| Crystal | Space group | Case | Functional | Remark | Result | observed |
|---|---|---|---|---|---|---|
| NbCrN2 | P4/mmm | +3% uniaxial strain along [100] | PBEsol | - | net spin moment 0.60 Bohr magnetons per atom | - |
| CrFeB4 | P-6m2, No. 187 | -1% uniaxial strain along [1-100] | PBEsol | - | cell parameter a 2.758 angstrom; c 6.931 angstrom; D_calc 5.455 g/cm^3; average distance from each atom to its closest neighbor 1.865 angstrom; minimum distance from Cr to its nearest neighbors 2.123 angstrom; distance from Cr to its farthest first-shell neighbor 2.129 angstrom | - |
| Y2AlBN4 | Cm | at 7.5 GPa | r2SCAN | doubtful | hole effective mass (harmonic mean over directions) 1.875 m0 | - |
| LaAlTa2O8 | C2, No. 5 | +2% biaxial strain in the (100) plane, other dimensions held | r2SCAN | - | effective mass of electrons 1.11 m0 | - |
| KMgSb | P4/nmm, No. 129 | on the lattice of KMgBi | PBEsol | without LO-TO splitting | highest optical phonon frequency at Γ 256 cm⁻¹ | - |
| alpha-CsSnI3 | Pm-3m, No. 221 | +2.4% uniaxial strain along [111] | WC | - | strain energy 0.932 meV per atom; uniaxial stress (+ tensile, − compressive) 0.272 GPa | - |
| HfWTi2O8 | P-4m2, No. 115 | +2% biaxial strain in the (110) plane | PBE | - | mean atomic volume 12.8 Å3/atom | - |
| MgSnV2O8 | Amm2 | - | r2SCAN | doubtful: it includes the strain energy of another functional's geometry | E_form -2.12 eV atom⁻¹ | - |
| Ti2CuAl3 | Cm, No. 8 | -1.5% biaxial strain in the (010) plane | r2SCAN | - | mean atomic volume 14.9 Å3/atom | - |
| wurtzite ZnO | P63mc | +2.4% uniaxial strain along [0001], other dimensions held | r2SCAN | - | strain energy 4.690 meV per atom; uniaxial stress (+ tensile, − compressive) 5.306 GPa | - |
| Eu6Os8Zn15 | Fm-3m, No. 225 | - | PBE+U | - | E_form 0.09 eV atom⁻¹ | - |
| Cd4SSe2Te | Pm, No. 6 | - | PET-OMat-S+D3(BJ) (machine-learned potential) | without LO-TO splitting | highest optical phonon frequency at Γ 263 cm⁻¹ | - |
| 2H-WSe2 | P63/mmc | -2% biaxial strain in the (0001) plane | GFN1-xTB (tight binding) | without LO-TO splitting | highest optical phonon frequency at Γ 318 cm⁻¹ | unstrained WSe2 (P63/mmc): highest zone-centre phonon 310 cm⁻¹ (resonant Raman scattering) |
| Au | Fm-3m | - | r2SCAN | - | bulk modulus B_0 155 GPa | bulk modulus 167 GPa (fcc, commercial purity) |
| WAlN2 | P3m1, No. 156 | - | AM05 | - | mean atomic volume 11.0 Å3/atom | - |
| KTaO3 | Pm-3m, No. 221 | - | PBE | - | mean atomic volume 12.8 Å3/atom | volume 12.69 Å³/atom (298 K, diffraction) |